SnS (Cmc21) by vdW-DF -> volume 29 A^3/atom [expt.: SnS (Pnma): volume 24.19 Å³/atom (diffraction)]
ZnGa2ZrN4 (I-4) by PBEsol0 -> theoretical minimum vertical band gap 4.843 eV, modulus of rigidity (Hill average) 70.08 GPa, polycrystalline Young's modulus (Hill) 186.6 GPa, single-crystal elastic constant C11 251.9 GPa, single-crystal elastic constant C12 156.5 GPa, single-crystal elastic constant C13 156.9 GPa
PdSe2F (C2221) by r2SCAN-L -> volume 19 A^3/atom
L12 Pd3Ag, -2.25% biaxial strain parallel to (001) by MACE-MPA-0 (machine-learned potential) -> lowest zone-centre optic mode frequency (negative when imaginary) 118.2 cm-1
rutile SnO2 (P42/mnm), +3.6% biaxial strain in the (110) plane by PBEsol+D3 -> volume 13 A^3/atom [expt.: unstrained SnO2 (P42/mnm): volume 11.97 Å³/atom (diffraction)]
Sr2SnPbO6 (Cm) by r2SCAN -> theoretical band gap 1.7 eV
Sr2Ca2Ru4SiGe3 (I4mm), +0.8% biaxial strain parallel to (001) by HSE06 -> volume 22 A^3/atom
RuRh2Al4 (Cmmm) by PBEsol -> electron-phonon resistivity at 300 K 16 μΩ cm